Calculated properties

We ran GGA-PBEsol on TiCo (Pm-3m) (biaxially strained by -1.5% in the (001) plane) and found that its mass per unit volume is 7.057 g/cm³, its average nearest-neighbor distance is 2.537 Å, its shortest Co–neighbor distance in the first coordination shell is 2.537 Å, its longest Co bond length in the first coordination shell is 2.537 Å and its out-of-plane strain normal to (001) is 2.263 %.
We ran GGA-PBE on LiCuF2 (P4/mmm) and found that its mass per unit volume is 4.066 g/cm³, its average nearest-neighbor distance is 2.060 Å, its lattice constant a is 3.279 Å, its unit cell dimension c is 4.120 Å and its average Cu-site bond length (6 nearest neighbors) is 2.233 Å.
When InBP2 (P-4m2) is calculated with GGA-PBEsol, the mass per unit volume is 4.449 g/cm³, the average nearest-neighbor distance is 2.165 Å, the lattice constant a is 3.555 Å, the unit cell dimension c is 5.542 Å and the average B-site bond length (4 nearest neighbors) is 2.061 Å.
We ran PBE+D3(BJ) on NbSeTe (P-6m2) (P-6m2 order with 35% unlike pairs) and found that its mass per unit volume is 7.124 g/cm³, its average nearest-neighbor distance is 2.677 Å, its lattice constant a is 3.503 Å and its unit cell dimension c is 26.28 Å.
We ran GGA-PBEsol on B2 W0.5Mo0.5 (at a pressure of 6 GPa) and found that its mass per unit volume is 15.24 g/cm³, its average nearest-neighbor distance is 2.705 Å and its minimum nearest-neighbour distance for W is 2.705 Å.
We ran rev-vdW-DF2 on TaMoSe4 (P-6m2) and found that its mass per unit volume is 7.699 g/cm³, its average nearest-neighbor distance is 2.573 Å, its lattice constant a is 3.378 Å, its unit cell dimension c is 12.94 Å and its average Ta-site bond length (6 nearest neighbors) is 2.592 Å.
We ran GGA-PBE on NaBiO2 (P63/mmc) and found that its mass per unit volume is 5.632 g/cm³, its average nearest-neighbor distance is 2.216 Å, its lattice constant a is 3.662 Å, its unit cell dimension c is 13.40 Å and its minimum nearest-neighbour distance for Bi is 2.435 Å.
In experiments on MgCl2 (R-3m), the density is 2.316 g/cm³ (293 K). When magnesium chloride (P42/mnm) is calculated with GGA-PBE, the mass per unit volume is 2.348 g/cm³, the average nearest-neighbor distance is 2.499 Å, the lattice constant a is 6.009 Å, the unit cell dimension c is 3.730 Å and the average Mg-site bond length (6 nearest neighbors) is 2.528 Å.
We ran rev-vdW-DF2 on Sn5C4Ge (R3m) and found that its mass per unit volume is 6.269 g/cm³, its average nearest-neighbor distance is 2.153 Å, its lattice constant a is 3.263 Å, its unit cell dimension c is 61.54 Å and its avg. 1NN shell distance (Sn site) is 2.792 Å.
As measured, Co (Fm-3m) has a density of 8.8 g/cm³ (fcc, 298 K). When Co (Fm-3m) is calculated with GGA-PBEsol (remark: doubtful), the mass per unit volume is 9.322 g/cm³.
We ran r2SCAN+rVV10 on zinc silicon nitride (P-6m2) and found that its mass per unit volume is 4.414 g/cm³, its average nearest-neighbor distance is 1.801 Å, its lattice constant a is 3.119 Å, its unit cell dimension c is 5.423 Å and its average Si-site bond length (3 nearest neighbors) is 1.801 Å.
When TiFeCoNi (Pmm2) is calculated with GGA-PBEsol, the mass per unit volume is 7.849 g/cm³, the average nearest-neighbor distance is 2.485 Å, the lattice constant a is 2.757 Å, the b-axis lattice constant is 3.292 Å, the unit cell dimension c is 5.158 Å and the average Ti-site bond length (12 nearest neighbors) is 2.576 Å.
When ordered CuGa0.5Al0.5O2 (P2/m) is calculated with GGA-PBEsol, the mass per unit volume is 5.723 g/cm³, the average nearest-neighbor distance is 1.873 Å, the lattice constant a is 5.054 Å, the b-axis lattice constant is 2.910 Å, the unit cell dimension c is 5.921 Å and the conventional-cell β is 106.5 deg.
When BaSrHfSnO6 (P42/mmc) is calculated with GGA-PBEsol, the mass per unit volume is 7.389 g/cm³, the average nearest-neighbor distance is 2.222 Å, the lattice constant a is 5.801 Å, the unit cell dimension c is 8.256 Å and the average Sn-site bond length (6 nearest neighbors) is 2.052 Å.
In experiments on Na0.5K0.5NbO3 (alloy, Amm2), the density is 4.46 g/cm³ (ceramic, hot pressed, 98.9% dense). When ordered Na0.5K0.5NbO3 (R3) is calculated with GGA-PBEsol, the mass per unit volume is 4.542 g/cm³, the average nearest-neighbor distance is 2.050 Å, the lattice constant a is 5.613 Å, the unit cell dimension c is 13.82 Å and the average K-site bond length (6 nearest neighbors) is 2.742 Å.
When ordered Zn0.5Mg0.5Se0.5Te0.5 (P3m1) is calculated with r²SCAN, the mass per unit volume is 4.427 g/cm³, the average nearest-neighbor distance is 2.582 Å, the lattice constant a is 4.258 Å, the unit cell dimension c is 7.076 Å and the average Zn-site bond length (4 nearest neighbors) is 2.581 Å.
We ran GGA-PBEsol on Sc2InN3 (C2/c) and found that its mass per unit volume is 5.885 g/cm³, its average nearest-neighbor distance is 2.219 Å, its lattice constant a is 5.535 Å, its b-axis lattice constant is 9.602 Å, its unit cell dimension c is 5.563 Å and its conventional-cell β is 109.6 deg.
When ordered Sr0.5Ca0.5SnO3 (Pmma) (Pmma site ordering, fraction of unlike pairs = 67%) is calculated with r²SCAN, the mass per unit volume is 5.899 g/cm³, the average nearest-neighbor distance is 2.128 Å, the lattice constant a is 7.995 Å, the b-axis lattice constant is 5.689 Å and the unit cell dimension c is 5.708 Å.
We ran GGA-PBEsol on InGa2P2Sb (Imm2) and found that its mass per unit volume is 4.994 g/cm³, its average nearest-neighbor distance is 2.437 Å, its lattice constant a is 4.064 Å, its b-axis lattice constant is 12.36 Å, its unit cell dimension c is 5.797 Å and its average P-site bond length (4 nearest neighbors) is 2.433 Å.
When Li2Y (Fd-3m) is calculated with GGA-PBEsol, the mass per unit volume is 2.476 g/cm³, the average nearest-neighbor distance is 3.066 Å, the lattice constant a is 8.201 Å and the average Y-site bond length (16 nearest neighbors) is 3.438 Å.
When SrSnO3 (orthorhombic, Pnma) is measured, the density is 6.56 g/cm³ (powder, X-ray density). When tetragonal perovskite strontium stannate is calculated with GGA-PBEsol, the mass per unit volume is 6.367 g/cm³, the average nearest-neighbor distance is 2.162 Å, the lattice constant a is 5.670 Å, the unit cell dimension c is 8.254 Å and the average Sn-site bond length (6 nearest neighbors) is 2.059 Å.
Measurements on CsPbI3 (Pnma) find a = 10.45, b = 4.796, c = 17.76 Å (295 K, diffraction, on the paper's own axes). When δ-cesium lead iodide (Pnma) is calculated with GGA-PBEsol, the mass per unit volume is 5.511 g/cm³, the average nearest-neighbor distance is 3.291 Å, the lattice constant a is 10.38 Å, the b-axis lattice constant is 4.754 Å, the unit cell dimension c is 17.60 Å and the avg. 1NN shell distance (I site) is 3.222 Å.
Measurements on CdS (P63mc) find a density of 4.82 g/cm³ (300 K) and a = 4.16, c = 6.756 Å (wurtzite). We ran GGA-PBE on wurtzite cadmium sulfide (P63mc) and found that its mass per unit volume is 4.632 g/cm³, its average nearest-neighbor distance is 2.561 Å, its lattice constant a is 4.189 Å, its unit cell dimension c is 6.817 Å and its average Cd-site bond length (4 nearest neighbors) is 2.562 Å.
When LaScCO (R3m) is calculated with GGA-PBEsol, the mass per unit volume is 5.877 g/cm³, the average nearest-neighbor distance is 2.395 Å, the lattice constant a is 3.459 Å, the unit cell dimension c is 17.33 Å and the average Sc-site bond length (6 nearest neighbors) is 2.357 Å.